First-principles data

When orthorhombic BaInAl₃ intermetallic (F222) is calculated with rev-vdW-DF2 (remark: doubtful), the mean density of states in a window of roughly ±0.4 eV centred on EF is 0.287 states/eV per atom.
When BaMn2Sb2 (Fmmm) is calculated with LDA, the mean density of states in a window of roughly ±0.4 eV centred on EF is 1.028 states/eV per atom, the degree of spin polarisation around EF is -26.79 % and the maximum spin magnetic moment on a single atom is 3.180 μ_B. Experiment gives BaMn2Sb2 (I4/mmm) an ordered moment of 3.83 μB (for Mn, at 6 K, by neutron diffraction, on a single crystal).
When rhombohedral rhodium platinum oxide (RhPtO₂) (R3̄m) is calculated with PBEsol, the mean density of states in a window of roughly ±0.4 eV centred on EF is 0.221 states/eV per atom and the Γ-point frequency of the computational cell's topmost phonon branch is 682.5 cm^-1.
We ran r2SCAN on monoclinic Nb₂W intermetallic (C2/m) and found that its mean density of states in a window of roughly ±0.4 eV centred on EF is 0.940 states/eV per atom.